{"formula": "Mg2Cd3Te5", "sg": "C2", "case": "(100) surface, 5.1 Å film", "xc": "HSE03", "electron affinity (EA) [eV]": 3.89}
{"formula": "ScAgTe2", "sg": "P-421m", "case": "(001) surface, 13.7 Å film", "xc": "DFT-PBEsol", "electron affinity (EA) [eV]": 4.21}
{"formula": "tin monoselenide (SnSe)", "sg": "#11", "case": "two-dimensional (2D) nanosheet, 1 layer", "lab value": "SnSe (orthorhombic (GeS-type, Pnma)): electron affinity = 4.03 eV ((100) face, photoemission plus optical absorption)", "xc": "DFT-HSE06", "remark": "doubtful: the cells may differ in a second way, such as a distortion that only some of them made, so their differences needn't come from the stated change", "electron affinity (EA) [eV]": 3.17}
{"formula": "(010)-oriented HfTi2SiO8 surface", "sg": "#35", "case": "9.7 Å film", "xc": "DFT-r2SCAN", "electron affinity (EA) [eV]": 5.77}
{"formula": "(10-10)-oriented BaMg2FeH8 surface", "sg": "#164", "case": "3.9 Å film", "xc": "DFT-PBEsol", "electron affinity (EA) [eV]": 2.29}
{"formula": "(100)-oriented In3P2As surface", "sg": "#31", "case": "8.4 Å film", "xc": "TASK", "electron affinity (EA) [eV]": 3.30}
{"formula": "(11-20)-oriented Y2CN2O2 surface", "sg": "#164", "case": "3.7 Å film", "xc": "MVS", "electron affinity (EA) [eV]": 1.13}
{"formula": "(100)-oriented CuIrS2 surface", "sg": "#12", "case": "17.5 Å film", "xc": "DFT-PBEsol", "electron affinity (EA) [eV]": 3.69}